DFT results

compound & space group & method & result & measured \\
\hline
gallium orthotantalate & I4$_{1}$md & r2SCAN & m$_{n}$* parallel to the (001) plane 1.5 m_e; m$_{e}$*[001] 0.54 m_e & - \\
Ag$_{2}$BO$_{2}$F & Cmcm & r2SCAN & electric field gradient V$_{zz}$ at O 6.45 ×10²¹ V/m²; O quadrupolar asymmetry parameter η$_{Q}$ 0.25; magnitude of C$_{Q}$(O) 4.00 MHz; highest nuclear quadrupole resonance frequency of oxygen 1.18 MHz; electric field gradient V$_{zz}$ at F 14.1 ×10²¹ V/m²; F quadrupolar asymmetry parameter η$_{Q}$ 0.33 & - \\
TlSb$_{2}$Cl$_{7}$ & P-1 & r2SCAN+rVV10 & E above hull 3 meV/atom; atomization energy per atom 2.84 eV per atom; D$_{calc}$ 3.99 g/cm^3; heat of formation with spin-orbit effects included -1.102 eV per atom & - \\
Sr3MgSi2O8 & P-3m1 & HSE06 & theoretical smallest direct band-gap energy E$_{g}$,dir 6.70 eV; theoretical fundamental gap including spin–orbit effects 6.58 eV & Sr3MgSi2O8 (monoclinic P21/a, P21/c): band gap = 5.96 eV (powder, diffuse reflectance spectroscopy) \\
LiLa$_{4}$NiO$_{8}$ & Cmmm & HSE06 & largest unsigned sphere-projected magnetic moment among nickel sites 0.84 Bohr magnetons & - \\
Hf$_{2}$ON$_{2}$ & P1 & r2SCAN shifted to the HSE06 gap & 589 nm refractive index for polarization 28° off the c-axis 2.56; 589 nm refractive index along an indicatrix axis inclined at 47° to a 2.57; real part of the refractive index at 589 nm with the electric field 22° off the b axis 2.59 & - \\
NbPd$_{5}$P & P4/mmm & r2SCAN & partial DOS of Nb 4d states at E$_{F}$ per eV and Nb atom 2.03; partial DOS of Pd 4d states at E$_{F}$ per eV and Pd atom 0.32; partial DOS of P 3p states at E$_{F}$ per eV and P atom 0.46 & - \\
C$_{13}$H$_{18}$N$_{2}$O$_{2}$S & P-1 & r2SCAN+rVV10 & E above hull 195 meV/atom; atomization energy per atom 4.61 eV per atom; D$_{calc}$ 1.43 g/cm^3 & - \\